DFT results

- Al2CrNb3Ge2 [P3m1]: DFT-LDA (remark: not the ground state) net spin moment 0.10 μB/atom
- OsF6 [R-3]: r2SCAN+D3(BJ) theoretical density 5.317 g/cm^3, average nearest-neighbor distance ⟨dNN⟩ 1.840 angstrom, length of lattice vector a 4.929 angstrom, cell parameter along the c axis 13.55 angstrom, mean Os-site bond distance (CN = 6) 1.840 angstrom [measured: OsF6 (cubic, Im-3m): density 4.1 g/cm³ (298 K)]
- AgRb2Br7 [I4/mmm]: PET-OMat-S (machine-learned potential) heat of formation -0.93 eV atom⁻¹
- Sc6C [P-31m]: r2SCAN+SOC density of states N(E) averaged over approximately EF ± 0.2 eV 1.583 states/eV per atom
- Tl2TeCl4I2 [I4/m]: vdW-DF3-opt1 polycrystalline shear modulus in the Voigt-Reuss-Hill approximation 8.32 GPa, E_VRH 21.78 GPa, elastic constant C11 32.07 GPa, elastic constant C12 6.77 GPa, elastic constant C13 14.47 GPa
- Cu2SnSb [Amm2]: PET-OMat-S (machine-learned potential) θD^el 210.2 K
- V11Co [Immm], +2.4% uniaxial strain along [001]: MEAM (force field) average volume per atom 13.6 Å3/atom
- Sr2AgO2I [R-3m]: SOGGA average volume per atom 24.0 Å3/atom
- Zn2Cd4S3Te3 [P3m1]: GGA-PBEsol heat of formation -0.50 eV atom⁻¹
- Ti2NbGe2 [P4/mbm]: MACE-MPA-0 (machine-learned potential) compression modulus 158 GPa
- parawollastonite-type CdSiO3, -1% uniaxial strain parallel to [010]: HSE calculated energy band gap 4.43 eV [measured: unstrained CdSiO3 (P21/c): band gap 5.1 eV (powder, 10 K, synchrotron UV-VUV luminescence excitation edge)]
- InCoTiHf [P4mm]: SOGGA calculated energy band gap 0.00 eV
- Bi2SrO6 [P-31m], +1% uniaxial strain parallel to [11-20]: evGW0@PBEsol calculated energy band gap 2.81 eV [measured: unstrained Bi2SrO6 (PbSb2O6 type, P-31m): band gap 1.93 eV]
- Ba2Au3Sn4As [P-4m2]: r²SCAN density of states N(E) averaged over approximately EF ± 0.2 eV 0.393 states/eV per atom
- Al2Ba2O5 [Immm]: r²SCAN average volume per atom 22.5 Å3/atom
- HgCd2S2Se [P3m1]: DFT-LDA heat of formation -0.51 eV atom⁻¹